Calculated properties

monoclinic ReSrO3 (110) (No. 12) (slab thickness = 15.6 Å) was studied in HSE, where its calculated smallest direct gap equals 1.899 eV. Within HSE, trigonal AgCsTeCl6 (No. 149) is found to have a calculated smallest direct gap of 3.737 eV. tetragonal AlBN2 (100) (No. 115) (slab thickness = 12.6 Å) was studied in HSE12s, where its calculated smallest direct gap equals 3.901 eV. orthorhombic ZnHgS2 (010) (No. 33) (slab thickness = 11.9 Å) was studied in r²SCAN+SOC, where its calculated smallest direct gap equals 1.694 eV. Within HSE, orthorhombic BiAsSe (110) (No. 62) (slab thickness = 8.7 Å) is found to have a calculated smallest direct gap of 1.520 eV. Within SCAN+rVV10, orthorhombic ytterbium(II) bromide (001) (No. 58) (slab thickness = 10.6 Å) (remark: 4f levels left out) is found to have a calculated smallest direct gap of 4.807 eV. Within TPSS, orthorhombic SnPb2S3 (100) (No. 71) (slab thickness = 8.3 Å) is found to have a calculated smallest direct gap of 1.370 eV. rocksalt potassium bromide (001) (No. 225) (slab thickness = 9.8 Å) was studied in HSE, where its calculated smallest direct gap equals 5.482 eV. In the lab, bulk KBr (Fm-3m) shows a band gap of 7.4 eV. A two-dimensional (2D) nanosheet of monoclinic CuSe2Cl (No. 14) (2 layers thick) was studied in HSE06+D3(BJ), where its calculated smallest direct gap equals 1.733 eV and its hole mass (harmonic mean over directions) equals 0.790 m_e. In experiments on bulk CuSe2Cl (P21/c), the band gap is 1.45 eV. Within r²SCAN, orthorhombic SnAg2Te3 (010) (No. 43) (slab thickness = 13.5 Å) is found to have a calculated smallest direct gap of 0.596 eV. Within r²SCAN, tetragonal SnHfSr2O6 (100) (No. 87) (slab thickness = 11.4 Å) is found to have a calculated smallest direct gap of 3.267 eV. monoclinic SnZrSe4 (No. 11) was studied in HSE06+D3, where its calculated smallest direct gap equals 1.618 eV. Within HISS, trigonal Sn2CaTe3 (11-20) (No. 164) (slab thickness = 8.9 Å) is found to have a calculated smallest direct gap of 1.946 eV. Within HSE, tetragonal CuAgCs2Br6 (100) (No. 139) (slab thickness = 3.7 Å) is found to have a calculated smallest direct gap of 1.225 eV. Within sX-LDA, a two-dimensional (2D) nanosheet of monoclinic Pt2S3Se (No. 11) (2 layers thick) is found to have a calculated smallest direct gap of 1.445 eV. The (010) surface of Cs2AgCuO4 (Amm2) (13.0 Å film) was studied in HISS, where its calculated smallest direct gap equals 3.642 eV.